DFT results

hexagonal Yb2O3 by r2SCAN => volume per atom 12.8 Å³/atom; vs measured: Yb2O3 (Ia-3): volume 14.18 Å³/atom (diffraction)
HfSeS (Pnma) by PBE => volume per atom 28.4 Å³/atom
HBO2 (Pna21) by r2SCAN => volume per atom 6.9 Å³/atom; vs measured: HBO2 (P21/c): volume 8.87 Å³/atom (diffraction)
Ba3BiN (P63/mmc) by r2SCAN => volume per atom 34.4 Å³/atom
Li2YScMg2Si3 (Pm) by PBE => volume per atom 19.6 Å³/atom
Hg2Au4SeS3 (P21) by r²SCAN+rVV10 => volume per atom 22.9 Å³/atom
LaSc4Al5 intermetallic (R-3m), non-spin-polarized by r2SCAN => volume per atom 20.9 Å³/atom
K2MoO2S2 (C2/m) by PBE => volume per atom 25.0 Å³/atom
NaMn2F5 (P-42m) by r2SCAN => volume per atom 13.4 Å³/atom
niobium beryllium hydride NbBe2H9 (P-6) by r2SCAN => volume per atom 8.6 Å³/atom
calcium iron selenide CaFe2Se4 (Cccm) by r2SCAN => volume per atom 24.3 Å³/atom
radium barium zirconium oxide RaBaZr2O6 (P4/mmm) by r2SCAN => volume per atom 15.1 Å³/atom
Li3Mg2IrO6 (C2/m) by r2SCAN => volume per atom 9.2 Å³/atom
MoSiAs (P4/nmm) by r2SCAN => volume per atom 15.4 Å³/atom
Mn2O(CO3) (Cc) by r²SCAN+U => volume per atom 12.1 Å³/atom
silver platinum bromide Ag2PtBr6 (R-3) by r²SCAN+rVV10 => volume per atom 26.0 Å³/atom